First-principles data

DFT-PBE predicts that a nanosheet of CrCo3S4Br4 has an enthalpy of formation of -0.53 eV atom⁻¹.
hybrid DFT (HSE06) gives rhombohedral CdZn4S3Te2(11-20) surface in R3m (8.3 Å slab) an IP of 6.06 eV.
HSE06@PBE gives monoclinic Ga5P2As3 in Cm a theoretical direct gap Eg,dir of 1.809 eV. Experiment gives GaAs0.6P0.4 (alloy, F-43m) a band gap of 1.91 eV (300 K).
DFT (LDA) gives substitutional Ag on the Cd site (site 2 of 3) in monoclinic Mg2ZnCd3O6 in Cm (1 out of 6) a net magnetic moment of the simulation cell (spin only) of 0.917 Bohr magnetons and a maximum local spin moment of 0.254 Bohr magnetons.
r²SCAN+D3(BJ) predicts that monoclinic Al3Ga3As4P2 in Cm has an electron effective mass of 0.19 m_0.
MACE-MPA-0 (machine-learned potential) gives neutral interstitial Cu in monoclinic LaScTa2O8 in Cm (relative to the pure elements, supercell of 24 atoms) a ΔEf of 2.41 eV.
DFT-PBEsol gives tetragonal TiCrN2(110) surface in P4/mmm (8.3 Å slab) a density of states within about 0.2 eV of the Fermi energy of 0.457 states/eV per atom, a DOS spin polarization near EF of 30.63 % and a maximum local spin moment of 2.183 Bohr magnetons.
MACE-MPA-0+D3(BJ) (machine-learned potential) gives substitutional Pb on the In site in zinc-blende InSb in F-43m (1 out of 16) a substitution energy E_sub of 0.73 eV.